Calculated properties

Calculations on trigonal Mo2S2SeTe [P3m1] (-3% equibiaxial strain in (0001), other strain components zero) with r²SCAN+rVV10 yield a hole mass (harmonic mean over directions) of 1.337 m_e, an energy relative to the unstrained cell of 29.93 meV/atom and a mean in-plane stress, positive in tension of -8.166 GPa. With DFT (PBEsol), we obtain for SrAg2AuGa4 [I4/mmm] (+3.6% uniaxial strain along [001], other dimensions held) (remark: doubtful) an energy relative to the unstrained cell of 7.043 meV/atom. Calculations on CoNiW2P4 [P-3m1] (+3% shear strain between [0001] and [1-100]) with SevenNet-0 (machine-learned potential) yield an energy relative to the unstrained cell of 3.354 meV/atom and a shear stress of 2.680 GPa. Calculations on rhombohedral GaS [R-3m] (+2% equibiaxial strain in (10-10), other strain components zero) with rev-vdW-DF2 yield a mean electron mass of 0.19 electron masses. With DFT (PBEsol), we obtain for trigonal Ta3Nb2CrC6 [P3m1] a net moment of 0.13 μB per atom. With DFT (r2SCAN), we obtain for rhombohedral InGaMgS4 [R3m] a volume of 21.6 Å³ per atom. With TASK, we obtain for orthorhombic UPb2 [Cmmm] a density of states within about 0.2 eV of the Fermi level of 0.867 states/eV per atom, a spin polarisation near the Fermi level of 49.77 % and a largest spin moment on one atom of 2.840 μB. With DFT (LDA), we obtain for Pb5CdSn2S8 [Cm] (remark: doubtful: it includes the strain energy of another functional's geometry) an energy of formation of -0.70 eV per atom. With DFT (LDA), we obtain for orthorhombic Ag5In2 [Cccm] (remark: doubtful: it includes the strain energy of another functional's geometry) an energy of formation of -0.02 eV per atom. With DFT (r2SCAN), we obtain for orthorhombic W2B3 [Imm2] a density of states within about 0.2 eV of the Fermi level of 0.250 states/eV per atom. With DFT (r2SCAN), we obtain for rhombohedral Ta2W3Al2 [R-3m] a density of 14.15 g/cm³, a mean distance to the nearest neighbour of 2.682 Å, a lattice constant a of 4.537 Å, a lattice constant c of 19.11 Å and a mean distance from the Al site to its 8 nearest neighbours of 2.768 Å. With DFT (r2SCAN), we obtain for tetragonal WFe2Pt [I-4m2] (remark: doubtful) an orbital moment of the most magnetic element of 0.085 μB. Calculations on cubic LuIn3 [Pm-3m] with DFT (r2SCAN) yield a density of states within about 0.4 eV of the Fermi level of 0.414 states/eV per atom, a shear modulus (Hill average) of 28.47 GPa, a Young's modulus (Hill average) of 74.05 GPa, an elastic constant C11 of 98.56 GPa, an elastic constant C12 of 43.53 GPa and an elastic constant C44 of 29.12 GPa. With DFT (r2SCAN), we obtain for tetragonal WIr2Co [I4/mmm] (↑↑↓↓ spin order) a net moment of 0.00 μB per atom. Calculations on rhombohedral Au [R-3m] with DFT (PBEsol) yield a volume of 17.0 Å³ per atom. Experimentally, Au (Fm-3m) has a volume of 16.88 Å³/atom (293 K, diffraction). Calculations on CsCuCoS2 [I-4m2] (+4.5% uniaxial strain along [001], other dimensions held) with DFT (PBEsol) yield a calculated band gap of 0.00 eV. With r²SCAN+rVV10, we obtain for trigonal Hf3SSe2Te3 [P3m1] ((0001) biaxial strain, ε = +0.8%) a volume of 27.7 Å³ per atom. Calculations on La3Al15Si5O37 [Cc] with HISS yield a calculated smallest direct gap of 7.209 eV. With PET-OMat-S (machine-learned potential), we obtain for Zr2Ti2Zn [Cmmm] (remark: without LO-TO splitting) a top optical phonon of 224 cm⁻¹. Calculations on Ti4PbC2Se [P-6m2] (on the lattice of Zr4PbC2Se) with DFT (r2SCAN) yield a calculated band gap of 0.00 eV. With AM05, we obtain for Mg3Zn3Se4Te2 [P3m1] a volume of 26.6 Å³ per atom. With hybrid DFT (HSE06), we obtain for tetragonal V2AuAl [I4/mmm] an energy of formation of -0.32 eV per atom. Calculations on cubic BaYAg4 [F-43m] with DFT (PBEsol) yield a reflectance at 589 nm of 58.77 %, a refractive index at 589 nm of 1.883, an extinction coefficient at 589 nm of 3.156, a refractive index at 193 nm of 0.877 and an extinction coefficient at 193 nm of 1.599. Calculations on cubic BaSnHf2O6 [Fm-3m] with SevenNet-l3i5 (machine-learned potential) yield a longitudinal speed of sound in a polycrystal of 5.852 km/s, a transverse speed of sound in a polycrystal of 3.299 km/s and an elastic Debye temperature of 447.6 K. With EAM (force field), we obtain for tetragonal PtPd3Ni4 [I4/mmm] ((001) biaxial strain, ε = +1.5%) a volume of 13.0 Å³ per atom. With DFT (LDA), we obtain for trigonal La2Au6Al [P-3m1] a calculated band gap of 0.00 eV. With CHGNet 0.3.0 (machine-learned potential), we obtain for double perovskite Sr2YSbO6 (at 8 GPa) a volume of 13.7 Å³ per atom. With PET-MAD-S 1.6 (machine-learned potential), we obtain for NaCaLuF6 [P3] a shear modulus (Hill average) of 48.61 GPa, a Young's modulus (Hill average) of 122.8 GPa, an elastic constant C11 of 146.6 GPa, an elastic constant C12 of 53.13 GPa, an elastic constant C13 of 58.15 GPa and an elastic constant C33 of 147.5 GPa. Calculations on CaGe2O5 [P-1] (+3% biaxial strain in the (010) plane) with DFT (r2SCAN) yield a volume of 11.9 Å³ per atom. In the lab, unstrained CaGe2O5 (P-1) shows a volume of 11.35 Å³/atom (diffraction). With PET-OMAD-S (machine-learned potential), we obtain for rhombohedral TiTa2VC4 [R3m] a lowest optical phonon at the zone centre (negative if imaginary) of 94.58 cm⁻¹. With SevenNet-0 (machine-learned potential), we obtain for CdHg3Te4 [I-42m] a volume of 36.8 Å³ per atom. With SCAN+rVV10, we obtain for tetragonal NaBaAgGeS4 [I-4] a volume of 23.9 Å³ per atom.